Computed values

Compound & Space group & Case & Functional & Remark & Result & observed \\
\hline
Mg2AlNbO6 & I4/m & - & GGA-PBEsol & - & electron effective mass 0.38 m0 & - \\
chalcopyrite CuInSe2 & - & - & LDA & - & volume per atom 24 Å³/atom & volume = 24.24 Å³/atom (diffraction) \\
trigonal TiVTaS6 & P3m1 & - & LDA & - & D(E) averaged from about 0.2 eV below to about 0.2 eV above EF 0.491 states/eV per atom; electron spin polarization in an energy window around EF 5.72 %; maximum site-projected spin moment 0.731 μ_B & - \\
Ba2Pb3SnS6 & C2 & - & HSE & doubtful: the cell and its end members may not have kept one structure & energy of mixing ΔE_mix (reference states: Ba5SnS6 and Pb5SnS6, both in space group C2/m) -3.177 meV/atom & - \\
NaBiS2 & R3m & - & PET-OMAD-S (machine-learned potential) & - & Voigt–Reuss–Hill shear modulus 16.65 GPa; polycrystalline Young's modulus (Hill) 43.88 GPa; elastic modulus C11 78.33 GPa; elastic modulus C12 25.62 GPa; elastic modulus C13 19.72 GPa; elastic modulus C33 74.15 GPa & - \\
Zr6CN5 & P-3m1 & - & vdW-DF-cx & - & D(E) averaged from about 0.4 eV below to about 0.4 eV above EF 0.304 states/eV per atom & - \\
rhombohedral MgCd6Se6Te & R3m & - & PET-OMat-S+D3(BJ) (machine-learned potential) & without LO-TO splitting & highest phonon wavenumber at q = 0 (without LO–TO splitting) 314 cm⁻¹ & - \\
trigonal CaMg2AsP & P3m1 & 1 + 1 superlattice & GGA-PBEsol & - & transverse sound velocity vt of the polycrystalline aggregate 3.718 km/s; elastic-constant Debye temperature TD 436.4 K & - \\
trigonal AlSCl & P3m1 & +1.5% uniaxial strain along [1-100] & PET-OMAD-S+D3(BJ) (machine-learned potential) & - & softest optical mode frequency at q = 0 (negative if unstable) 66.43 cm⁻¹ & - \\
cubic Mo & Pm-3n & - & r²SCAN & - & D(E) averaged from about 0.2 eV below to about 0.2 eV above EF 0.517 states/eV per atom & - \\
Co2Sn2Ge & P-3m1 & - & HSE & - & formation energy 0.2 eV per atom & - \\
rhombohedral MgAl2HfO6 & R3 & - & HSE & - & calculated direct gap Eg,dir 6.941 eV & - \\